First-principles data

ordered Zr0.5Ti0.5N (P4/mmm, #123) by revTPSS => N(E) within ~0.2 eV of EF 0.396 states/eV per atom, Fermi-surface average of vF 7.608 10⁵ m/s
Cr1 Mn1 O4 (P21/m, #11), +1.6% uniaxial deformation along [001], cell otherwise fixed by MACE-MPA-0 (machine-learned potential) => E_strained − E_unstrained 1.927 meV/atom, applied uniaxial stress (σ > 0 for tension) 3.545 GPa
O2 Sn1 (Fd-3m, #227) by revPBE => calculated bandgap energy 1.67 eV [expt.: O2 Sn1 (tetragonal, P42/mnm): band gap 3.6 eV]
Nb1 S7 Se1 W3 (P3m1, #156), +2% isotropic strain within the (0001) plane by GFN1-xTB (tight binding) => average volume per atom 17.7 Å³ per atom
Ba3Al2Si2 (Immm), -3% biaxial strain in the (100) plane by PBE => N(E) within ~0.2 eV of EF 0.459 states/eV per atom, E_strained − E_unstrained 15.12 meV/atom, ⟨σ∥⟩ (tension positive) -2.698 GPa
ordered Sn0.5GeSi1.5N4 (C2, #5) by revPBE+D3(BJ) (remark: doubtful: it includes the strain energy of another functional's geometry) => formation energy from the elements -0.43 eV/atom
Ni4In3Si3 (Pm) by SevenNet-0 (machine-learned potential) (remark: doubtful: it relaxed to a cell whose proportions differ from the given one's by over 8%) => GH 16.52 GPa, isotropic Young's modulus in the Voigt–Reuss–Hill (VRH) scheme 45.75 GPa
Ag3 Ca1 (I4/mmm, #139) by PET-MAD-S 1.6 (machine-learned potential) => average volume per atom 20.3 Å³ per atom
MgSO (R3m), +0.8% biaxial strain in the (0001) plane by PBEsol => a-axis length 3.584 Å, cell parameter along the c axis 11.85 Å, mass per unit volume 2.735 g/cm³, mean nearest-neighbour distance 1.888 Å, shortest O–neighbor distance in the first coordination shell 1.718 Å, longest center-to-vertex distance in the O coordination polyhedron 1.718 Å
Al4 As5 Ga2 P1 (P3m1, #156), under +3.6% shear between [0001] and [1-100] by MACE-MPA-0 (machine-learned potential) => E_strained − E_unstrained 2.661 meV/atom, shear component of the stress tensor 1.026 GPa
Ge1 N8 Si4 Zr1 (I-4, #82) by PET-OMat-S (machine-learned potential) => formation energy from the elements -0.89 eV/atom
Mo2 N3 W1 (P-3m1, #164) by PBEsol => N(E) within ~0.4 eV of EF 0.459 states/eV per atom
C2 Hg2 La3 Sc3 (P-4m2, #115) by PET-MAD-S 1.6 (machine-learned potential) => formation energy from the elements -0.42 eV/atom
HfSiC2 (P3m1) by LDA => calculated bandgap energy 1.04 eV
TaMoS4 (P-6m2) by rVV10 => formation energy from the elements -1.04 eV/atom
Ba1 F4 Mn1 O1 (Fdd2, #43) by PBE+U => net magnetization 0.43 μB/atom
ordered Sn0.5Ge0.5 (P63mc, #186), at 6 GPa by MS2 => average volume per atom 26.2 Å³ per atom
Al2 Pt1 Ti1 (Fm-3m, #225), under uniaxial strain of -1% in the [110] direction by AM05 => net magnetization 0.50 μB/atom
Ba2 Bi1 O6 Ta1 (P4/mmm, #123), at 3 GPa by PBE => N(E) within ~0.2 eV of EF 0.092 states/eV per atom
Bi1 Ga1 Ge2 Te5 (P3m1, #156), -3% isotropic strain within the (0001) plane by rev-vdW-DF2 => average volume per atom 28.1 Å³ per atom
Ge1 Hf1 Mg2 O6 (R3, #146), +1.5% isotropic strain within the (0001) plane by PBE => average volume per atom 11.1 Å³ per atom
ordered Mg0.5Cd0.5Co2O4 (F-43m, #216), +1.5% isotropic strain within the (110) plane by PBE => mass per unit volume 5.696 g/cm³, mean nearest-neighbour distance 1.957 Å, shortest Mg–neighbor distance in the first coordination shell 2.019 Å, longest center-to-vertex distance in the Mg coordination polyhedron 2.043 Å, strain perpendicular to the (110) plane -1.409 %
Al1 As1 Bi3 Ga2 In1 (Cm, #8) by MACE-MPA-0 (machine-learned potential) (remark: without LO-TO splitting) => maximum zone-center phonon frequency (no LO-TO splitting) 255 1/cm
TmCo4B (P6/mmm) by PBE => average volume per atom 12.2 Å³ per atom
C3 Ge1 Si3 Sn1 (Pmm2, #25) by PET-MAD-S 1.6 (machine-learned potential) => formation energy from the elements 0.16 eV/atom
Pt5Al3 (Pbam), -2.4% biaxial strain in the (001) plane by MEAM (force field) => E_strained − E_unstrained 16.55 meV/atom, ⟨σ∥⟩ (tension positive) -8.121 GPa
As1 Bi3 Ga2 In2 (R3m, #160) by PBE => calculated bandgap energy 0.00 eV
Hf2 N6 Ti3 Zr1 (Cm, #8), -2% isotropic strain within the (001) plane by PBEsol => average volume per atom 10.3 Å³ per atom
CuWS4 (P-1) by r2SCAN => N(E) within ~0.4 eV of EF 0.403 states/eV per atom
H2CdO2 (P-3m1) by GW (G0W0 from PBE) => calculated bandgap energy 3.44 eV [expt.: H2CdO2 (P-3m1): band gap 4.45 eV (nanostructure, 40 nm, optical absorption)]
Ge1 S1 Se1 (Cc, #9) by PET-OMAD-S (machine-learned potential) => energy relative to the I212121 ordering -0.146 meV/atom
Pd3PtSe4S4 (P-1), +1.5% biaxial strain in the (001) plane by PBEsol => ⟨σ∥⟩ (tension positive) 1.835 GPa